HSE06 gives Ge substituting for Ta (next to 3 N and 3 O) in TaNO (space group C2/m) (1 in 12) a calculated max. energy gap near EF of 1.736 eV, a calculated E_gap (HOMO-LUMO) of 1.736 eV, a total magnetic moment per cell of 1 μB and a highest spin moment of any atom of 0.601 μB. In experiments on undoped TaNO (C2/m), the optical gap is 2.15 eV (roughly, at an unstated temperature).
PET-MAD-S 1.6 (machine-learned potential) predicts that the (100) facet of tetragonal Y2RuF2 (space group I4/mmm) (5.2 Å thin film) has a γ_surf of 1.35 J/m2.
r2SCAN predicts that a neutral vacancy on the Gd sublattice (V_{Gd}) in orthorhombic GdAlO3 (gadolinium aluminate) (space group Imma) (40-site supercell) (remark: doubtful) has a calculated max. energy gap near EF of 3.838 eV and a calculated E_gap (HOMO-LUMO) of 0.000 eV. In experiments on undoped GdAlO3 (Pnma), the optical gap is 7.08 eV (host exciton energy).
PET-OMat-S+D3(BJ) (machine-learned potential) gives a neutral Te vacancy (site 2 of 3) in Ga4Al4Te3Se5 (space group P3m1) (48-atom cell, from the pure elements) an E_form of 1.64 eV.
DD-r2SCANH gives rhombohedral Mg2Zn3S3Te2 (space group R3m) a calculated max. energy gap near EF of 1.978 eV and a calculated E_gap (HOMO-LUMO) of 1.978 eV.
r2SCAN predicts that AgCd2AlSe4 (space group I-42m) has a conduction-band effective mass of 0.13 m₀.
PBEsol gives a (110) film of Mg4In3Ga2 (about 8 Å thick (on the ordered crystal's own axes), with Cd for the outermost In) a work function φ of 3.76 eV.
PBEsol predicts that a neutral Sc-on-Te antisite (Sc_{Te}) (site 2 of 2) in monoclinic Sc6Te3SeS2 (space group C2/m) (36-site supercell) has a density of electronic states g(E) within roughly 0.4 eV on either side of the Fermi level of 0.614 states/eV per atom.
r2SCAN+rVV10 gives trigonal GeBi4Te7 (space group P-3m1) a length of lattice vector a of 4.362 Å and a c-axis length of 24.25 Å. Experimentally, it has a = 4.36, c = 23.92 Å (powder XRD).
SevenNet-0+D3(BJ) (machine-learned potential) gives tetragonal ScSiGeTaO8 (space group I-4m2) a C44 of 76.57 GPa, a max. Γ phonon freq. (computed cell) of 977.4 1/cm, an energy of mixing ΔE_mix (reference states: ScSi2TaO8 and ScGe2TaO8, both in space group I-4m2) of 4.046 meV atom⁻¹, a polycrystalline Poisson's ratio ν (Hill average) of 0.322, a longitudinal wave speed cL in a polycrystal of 7.592 km/s and a polycrystalline shear wave velocity of 3.894 km/s.
MS-PBEl gives a neutral vacancy on the Te sublattice (V_{Te}) (site 1 of 5) in trigonal Pt5S2Se3Te5 (space group P3m1) (60-atom supercell, referenced to the pure elements) (remark: doubtful: it includes the strain energy of another functional's geometry) an E_form of 1.84 eV.
PBEsol gives Cu on the Ga site (Cu_{Ga}) in trigonal Sc3NiGa2Al3 (space group P31m) (on 1 of 6 sublattice sites) an energy of substitution of 0.78 eV.